| crystal | space group | case | functional | remark | result | observed |
|---|---|---|---|---|---|---|
| ordered Sn$_{0.125}$Si$_{0.875}$ | Cm, monoclinic | - | r²SCAN+SOC | - | theoretical minimum direct band gap 0.723 eV | - |
| Rb$_2$ZrClI$_3$Br$_2$ | Cm, monoclinic | uniaxially strained by +3% along [001], zero transverse strain | HISS | - | theoretical minimum direct band gap 3.432 eV; total energy per atom referenced to zero strain 1.557 meV/atom; uniaxial normal stress (compression negative) 0.393 GPa | - |
| IrPSe | P2$_1$3, cubic | - | HSE06 | - | theoretical minimum direct band gap 2.785 eV | - |
| Cd2Pb2SnS5 | R3m | on the lattice of Mg2Pb2SnS5 | HSE06 | - | theoretical minimum direct band gap 1.086 eV | - |
| TiHf$_2$S$_4$Se$_2$ | P$\bar{3}$m1, trigonal | - | rVV10 | doubtful: the gap is so narrow that the bands may be crossed or inverted | theoretical minimum direct band gap 0.108 eV | - |
| ZrOHI | R$\bar{3}$m, rhombohedral | under an applied pressure of 4 GPa | HSE06+D3(BJ) | - | theoretical minimum direct band gap 3.203 eV | - |
| SiO$_2$ (silica) | R32, rhombohedral | - | PBEsol | - | theoretical minimum direct band gap 5.655 eV | SiO2 (P42/mnm): optical gap 8.75 eV (single crystal, 290 K, optical absorption threshold) |
| K3TeH | Pm-3m | - | HSE12 | - | theoretical minimum direct band gap 4.293 eV | - |
| CuYTe$_2$ | R3m, rhombohedral | - | r²SCAN+D3(BJ) | - | theoretical minimum direct band gap 0.789 eV | - |
| ordered Ca$_{0.75}$Sr$_{0.25}$O | Cmmm, orthorhombic | - | DD-RSH-CAM | - | theoretical minimum direct band gap 6.666 eV | - |
| Lu2Si2O7 | C2/m | -1.5% biaxial strain in the (100) plane | DD-RSH-CAM+SOC | - | theoretical minimum direct band gap 8.667 eV | unstrained Lu2Si2O7 (C2/m): optical gap 7.15 eV (10 K, exciton peak in synchrotron VUV luminescence excitation) |
| NbRuBi | F-43m | - | LDA | - | theoretical minimum direct band gap 1.460 eV | - |
| Sc$_2$InN$_3$ | Cmcm, orthorhombic | - | HISS+SOC | - | theoretical minimum direct band gap 2.668 eV | - |
| TiSiC$_2$ | R3m, rhombohedral | under an applied pressure of 4.5 GPa | r²SCANh | - | theoretical minimum direct band gap 2.232 eV | - |
| half-Heusler lithium zinc arsenide | - | under an applied pressure of 6 GPa | HSE06 | - | theoretical minimum direct band gap 2.099 eV | LiZnAs (F-43m) at ambient pressure: band gap 1.51 eV |
| Ga$_7$P$_5$As$_2$ | R3m, rhombohedral | - | HSE06 | - | theoretical minimum direct band gap 1.893 eV | - |
| chalcopyrite CuBSe$_2$ | I$\bar{4}$2d, tetragonal | under uniaxial strain of -4.5% in the [001] direction | PBEsol | - | theoretical minimum direct band gap 1.053 eV | - |
| cadmium tin phosphide chalcopyrite | - | - | B1WC | - | theoretical minimum direct band gap 1.135 eV | band gap 1.17 eV (chalcopyrite, direct, lowest interband transition A) |
| InPS2Se2 | P1 | - | r2SCAN | - | theoretical minimum direct band gap 2.527 eV | - |
| ScAlNAs | R3m, rhombohedral | cell parameters taken from GaAlNAs | HISS | doubtful | theoretical minimum direct band gap 0.463 eV | - |
| NaCuS | P63/mmc | - | PBEsol | - | theoretical minimum direct band gap 0.320 eV | - |
| Na2HPS4 | P1 | - | TASK | - | theoretical minimum direct band gap 3.544 eV | - |
| CdI2-type silicon disulfide | - | - | B3PW91 | - | theoretical minimum direct band gap 3.281 eV | - |
| Al3GaC2O2 | Fmm2 | +1.6% uniaxial strain along [010], other dimensions held | r2SCAN | - | theoretical minimum direct band gap 1.689 eV | - |